DFT results

formula & symmetry & case & method & remark & result & expt. \\
\hline
Ba3Cd2Zn4O9 & C2/m & - & DFT (LDA) & - & computed band gap 1.14 eV & - \\
tetragonal Ni₃Cu₂Be₄Zn₂ & I4/mmm, #139 & - & PET-OMat, on slabs that it relaxed and DFT didn't & - & mean surface energy of the equilibrium shape, from slabs that a learned potential alone relaxed 1.43 J/m²; share of the equilibrium shape on its main form of face, from slabs that a learned potential alone relaxed 42 %; flatness of the equilibrium shape, from slabs that a learned potential alone relaxed 1.64; elongation of the equilibrium shape, from slabs that a learned potential alone relaxed 1; sphericity of the equilibrium shape, from slabs that a learned potential alone relaxed 0.88 & - \\
KPdPb & Pnma & - & DFT-r2SCAN & - & net magnetic moment 0.00 μB per atom & - \\
Na3ScBr6 & P21/c & - & r2SCAN+rVV10 & - & volume 27.1 Å³ per atom & Na3ScBr6 (P-31c): volume = 29.78 Å³/atom (diffraction) \\
tetragonal KTaN₂ & I4̄2d, #122 & - & r2SCAN+rVV10 & - & volume 18.1 Å³ per atom & - \\
tetragonal hafnium germanate & I4₁/a, #88 & - & DFT-r2SCAN & - & formation energy -2.84 eV per atom & - \\
orthorhombic CeNiGa & Pnma, #62 & (101) surface plane & RPBE & - & adsorption energy of N by RPBE -1.37 eV & - \\
hexagonal Ba₃BiBO₃ & P6₃/mmc, #194 & (101̄3) surface plane & r2SCAN+rVV10 & may be polar & surface energy 0.93 J/m² & - \\
tetragonal Ca₂Ir₅B₂As & P4/mbm, #127 & - & DFT-r2SCAN & - & net magnetic moment 0.00 μB per atom & - \\
Ag on GaP(110) & - & - & PBEsol line-up and work functions (HSE06 valence edge cancels) & - & pinning slope S 0.088 & - \\
Si:B (N_B = 10^19.83 cm⁻³, T_growth = 900 °C) & - & - & VASP (PBEsol) & - & log10 of the holes per cm³ 19.83; acceptor level 0.0263 eV; log10 of the solubility per cm³ 19.70; supersaturation 0.0382 eV & - \\
Au/Pd(111) at −1% strain & - & - & our DFT code (PBE) & - & d-band centre -3.42 eV; lowest exchange energy with the second layer 0.20 eV; overpotential of oxygen reduction 0.883 V; dissolution potential 1.61 V & - \\